Q: What does DD-r2SCANH with spin-orbit coupling give for Be₂Ge₂As₃P (space group C2)?
A: The calculated band gap is 1.26 eV.

Task: estimate the r2SCAN result for ZnBeGe₂N₄ (space group I4̄).
Answer: calculated band gap 2.83 eV

Task: estimate the HSEsol result for Pb₇PdAl₁₆Se₁₆S₁₆ (space group C2).
Answer: calculated band gap 2.08 eV

Task: estimate the HSE06 result for Mg7Zn2As2Te6 (space group P-4m2).
Answer: calculated band gap 1.62 eV

Q: What does HSE06 give for CuAsO3 (space group R-3)?
A: The calculated band gap is 0.83 eV.

Measurements on Tl2S (R-3) find a band gap of 1.2 eV.
Q: What does HSE06 give for Tl₂S (space group Fd3̄m)?
A: The calculated band gap is 0.74 eV.

Task: estimate the HSE06 result for CdGeN₂ (space group I4̄2d).
Answer: calculated band gap 2.05 eV

Task: estimate the r2SCAN+rVV10 result for ZnBe₃Se₄ (space group Cm).
Answer: calculated band gap 2.90 eV

Task: estimate the HSE06 result for LiAgSiS₃ (space group P2₁/c).
Answer: calculated band gap 3.75 eV

Task: estimate the HSE06 result for Hf₃Zr₉O₂₃ (space group P1).
Answer: calculated band gap 2.12 eV

Task: estimate the HSE06 result for KBaZrTaO₆ (space group F4̄3m).
Answer: calculated band gap 4.14 eV

Task: estimate the HSE06 result for PdZrO₄ (space group P2/c).
Answer: calculated band gap 2.07 eV

Q: What does HSE06 give for Hf₃Cu₃Sn₃Sb (space group R3c)?
A: The calculated band gap is 0.00 eV.

Measurements on La4O4Se3 (Amm2) find an optical gap of 1.9 eV (roughly, at an unstated temperature, by diffuse reflectance).
Q: What does QSGW give for La₄O₄Se₃ (space group Amm2)?
A: The calculated band gap is 3.22 eV.

Q: What does GW (G0W0 from HSE06) give for BaSnGe (space group P3m1) (start: HSE06)?
A: The calculated band gap is 0.20 eV.

Task: estimate the HSE06 result for sulvanite-type Cu₃TaTe₄.
Answer: calculated band gap 1.73 eV

Task: estimate the r2SCAN result for Pd₂AgAs₆ (space group Pca2₁).
Answer: calculated band gap 0.00 eV

Task: estimate the evGW0 result for ZnSc₄Hf(AsO₄)₆ (space group Imm2).
Answer: calculated band gap 6.96 eV

Q: What does evGW0 give for BeGa₂GeAs₄ (space group I4̄2m)?
A: The calculated band gap is 1.64 eV.

Q: What does HSE06 give for Cs₃Ga₇Ge₆As₄ (space group F4̄3m)?
A: The calculated band gap is 0.16 eV.

Experiment gives HfSiO4 (amorphous) a band gap of 6.0 eV.
Q: What does r2SCAN0 give for scheelite-type HfSiO4 (space group I41/a)?
A: The calculated band gap is 7.94 eV.

Q: What does HSE06 give for Mg₃Al₄As₆S₈Br₂ (space group P3̄m1)?
A: The calculated band gap is 2.11 eV.

Q: What does HSE06 give for Na₅Au₃Hf₄O₁₂ (space group C2/m)?
A: The calculated band gap is 3.35 eV.

Q: What does r2SCAN give for Hf5O9S (space group Pca21)?
A: The calculated band gap is 2.76 eV.

In experiments on LiGaO2 (Pna21), the band gap is 5.6 eV (powder, optical band gap).
Task: estimate the HSE06 result for LiGaO2 (space group Pnma).
Answer: calculated band gap 4.97 eV

Measurements on ZnSiAs2 (chalcopyrite, I-42d) find a band gap of 1.7 eV (298 K).
Task: estimate the r2SCAN result for ZnSiAs₂ (space group P4̄2c).
Answer: calculated band gap 0.53 eV

Task: estimate the HSE06 result for CsCaAlTe3 (space group Cmcm).
Answer: calculated band gap 2.01 eV

Q: What does HSE06 give for SrS₂O₇ (space group Pa3̄)?
A: The calculated band gap is 7.34 eV.

Task: estimate the HSE06 result for TlInF4 (space group P21/m).
Answer: calculated band gap 4.44 eV

Q: What does HSE06 give for HfGe2N4 (space group P-3m1)?
A: The calculated band gap is 2.43 eV.

In experiments on SrSb2O6 (P-31m), the band gap is 5.0 eV (powder, optical).
Q: What does HSE06 give for rosiaite-type SrSb₂O₆?
A: The calculated band gap is 4.88 eV.

Q: What does r2SCAN give for Mg₂ZnF₆ (space group P4₂/mnm)?
A: The calculated band gap is 6.27 eV.